1. monoclinic Sn2SiO6 (C2/c): r2SCAN particle elongation (Gibbs–Wulff construction) 2.57, flatness of the equilibrium crystal habit 1.14, surface area fraction of the dominant form on the equilibrium crystal shape 59 %, mean surface energy of the equilibrium morphology 0.562 J m⁻², formation energy ΔEf for a 5 nm crystallite -1.897 eV atom⁻¹, Wadell sphericity of the Wulff polyhedron 0.76
2. MgMoO4 (P-1): HSE06 enthalpy of formation -2.28 eV atom⁻¹ [measured: MgMoO4 (C2/m): formation enthalpy = -329.9 kcal/mol (298 K)]
3. orthorhombic Zr2PtSi2 (Immm), (121)-oriented surface: r2SCAN work function Φ 4.18 eV
4. 6H-RbMgCl3 (P63/mmc): r²SCAN+rVV10 mean atomic volume 25.0 Å^3/atom [measured: volume = 25.54 Å³/atom (diffraction)]
5. triclinic K5Na3Ta3Nb5O24 (P1): r2SCAN shear modulus μ 48 GPa, Young's modulus (Y) 130 GPa
6. Na3SnF7 (Cm): HSE06 computed band gap 6.90 eV
7. monoclinic Nb2NiSi2 (C2/m), (31-1)-oriented surface: the study of adsorption in HSE06+D4 (starting from r²SCAN's structures) HSE06+D4 adsorption energy of oxygen -2.762 eV
8. orthorhombic NaCuZrSe3 (Cmcm): HSE06 computed lowest direct bandgap 0.97 eV, bandgap calculated with spin–orbit coupling (SOC) 0.86 eV [measured: NaCuZrSe3 (Pnma): band gap = 1.0 eV (powder, diffuse reflectance), optical gap = 1.0 eV (at an unstated temperature, by diffuse reflectance, on a powder)]
9. tetragonal AgZn2InTe4 (I-42m): the study of doping limits (r²SCAN+rVV10, against HSE06's band edges) n-type dopability limit below the conduction-band minimum (CBM) 0.56 eV, VBM-referenced Fermi energy at the hole-doping limit 0.25 eV
10. triclinic Li16Tl15Zn16CrS32 (P1): r2SCAN (remark: the magnetic order is undecided) net magnetization 0.06 μ_B/atom
11. AgMgGaSe3 (Cm), start: r²SCAN: GW (G₀W₀@r²SCAN) computed band gap 1.59 eV
12. HoCrO3 (Pnma): r²SCAN+U ρ 8.13 g/cc, decomposition energy ΔEd (compound minus competing phases) -58 meV atom⁻¹
13. ε-VO(PO4) (Cc): an optimally tuned hybrid (PBE-based) min. direct gap minus Eg (optimally tuned hybrid DFT) 0.03 eV, tuned short-range Hartree–Fock exchange fraction 30.0 %, position variance ⟨r²⟩ − ⟨r⟩² of the tuning Wannier function 0.93 Å²
14. orthorhombic Zr2Zn2Al (Cmmm): r2SCAN particle elongation (Gibbs–Wulff construction) 1.09, flatness of the equilibrium crystal habit 1.072, surface area fraction of the dominant form on the equilibrium crystal shape 40 %, mean surface energy of the equilibrium morphology 1.72 J m⁻², formation energy ΔEf for a 5 nm crystallite -0.182 eV atom⁻¹, Wadell sphericity of the Wulff polyhedron 0.94
15. orthorhombic Ba2Ni2CuN2 (Cmce): r2SCAN shear modulus μ 26 GPa, Young's modulus (Y) 71 GPa
16. monoclinic HgC4N2H14Cl4 (P21/c): G₀W₀@r²SCAN computed electronic energy gap Eg in the G0W0 approximation 4.44 eV
17. In31MoTe16S32 (Cm), pH: 7: a Pourbaix diagram (r²SCAN+rVV10, with tabulated energies of ions and oxides) thermodynamic driving force for aqueous decomposition at pH 7 and a potential of 1.23 V 4.69 eV atom⁻¹, proportion of atoms other than O and H forming aqueous or gaseous species at 1.23 V and pH 7 42 %, volume of O-bearing solid corrosion products normalized to the volume of material consumed (pH 7, 1.23 V) 0.7
18. tetragonal Rh2NbGa (I4/mmm): r2SCAN computed band gap 0.00 eV
19. Ta3MoCo2 (Fmm2), (133) surface, no spin: r2SCAN γ_surf 3.15 J m⁻²
20. tetragonal AgAl3As2Te2 (P-4m2): r²SCAN+rVV10 bulk elastic modulus 62 GPa
21. orthorhombic BaGd2MgO5 (Immm): r2SCAN shear modulus μ 75 GPa, Young's modulus (Y) 188 GPa
22. monoclinic Mn2CrSbO6 (P21/c), (011)-oriented surface: r²SCAN+U+rVV10 (remark: about 0.9 eV more on a face of like energy) χ (semilocal DFT) 2.73 eV, semi-local DFT ionization potential (IP) 5.14 eV
23. orthorhombic AcMgIn2 (Pnma): r2SCAN enthalpy of formation -0.51 eV atom⁻¹
24. tetragonal NiZnGa (P42/mmc), (100)-oriented surface, ISPIN = 1: r2SCAN γ_surf 1.23 J m⁻²